Simulation summary

cubic Rh2CdO4 (Fd-3m, no. 227) was studied in PET-MAD-S 1.6 (machine-learned potential), where its lattice thermal conductivity (κxx + κyy + κzz)/3 at 300 K equals 14.73 W/(m K) and its κl,avg (300 K, no isotope scattering) equals 14.86 W/(m K).

HfSeH2 (Pmn21) was studied in PBEsol, where its V/N equals 11.6 A^3/atom.

Experiment gives Mg0.25Zn0.75O (alloy, wurtzite, P63mc) a band gap of 3.8 eV (film, 300 K, optical absorption). orthorhombic ordered Mg0.25Zn0.75O (Cmmm, no. 65) (-2.4% uniaxial strain along [100]) was studied in PBEsol, where its calculated bandgap equals 1.29 eV.

Within PET-OMat-S+D3(BJ) (machine-learned potential), trigonal PtSn2Zr2S10 (P-3m1, no. 164) is found to have a ΔEf of -0.98 eV atom⁻¹.

Within r2SCAN+SOC, monoclinic Pt2TiS2Se4 (C2/m, no. 12) (remark: doubtful: it includes the strain energy of another functional's geometry) is found to have a ΔEf of -0.73 eV atom⁻¹.

Within optB88-vdW, MgZnO2 (P4/mmm) (3 + 3 superlattice) is found to have a V/N of 9.9 A^3/atom.

Within HSE06, Sn3Si2 (Imm2) (-0.5% uniaxial strain along [010]) is found to have a V/N of 28.4 A^3/atom.

Within PET-MAD-S 1.6 (machine-learned potential), tetragonal Ta2Ge (I4/mmm, no. 139) (on the lattice of Ta2Sn) is found to have a frequency of the lowest Γ-point optical mode (negative values denote imaginary frequencies) of 101.2 cm-1.

Within LDA, hexagonal TiBe2 (P6/mmm, no. 191) is found to have a V/N of 10.9 A^3/atom.

Within r2SCAN, orthorhombic NiNb5 (Cmmm, no. 65) (at 15 GPa) is found to have a maximum distance from Ni to its first-shell neighbors of 3.225 Å and a relative volume change of -6.941 %.

Within MACE-MPA-0 (machine-learned potential), orthorhombic TiRuHf2O8 (Cmmm, no. 65) is found to have a V/N of 11.9 A^3/atom.

Ba3W2O9 (R-3m) was studied in SOGGA11, where its orientationally averaged electronic relative permittivity εr,∞ equals 4.630, its directionally averaged long-wavelength refractive index equals 2.152 and its optical anisotropy Δn (ne − no) equals -0.153.